tetragonal PbO was studied in rVV10 (remark: without LO-TO splitting), where its top optical phonon equals 386 cm-1.
Experiment gives VLaO4 (P21/c) a highest zone-centre phonon of 882 cm⁻¹ (single crystal, polarized Raman). t-VLaO4 was studied in DFT (PBEsol) (remark: without LO-TO splitting), where its top optical phonon equals 870 cm-1.
Within PET-OMAD-S (machine-learned potential), monoclinic InPbSnI7 (Cm) (remark: without LO-TO splitting) is found to have a top optical phonon of 172 cm-1.
Within HSE06 hybrid DFT, cubic W3FeV4 (Im-3m) (remark: without LO-TO splitting) is found to have a top optical phonon of 332 cm-1.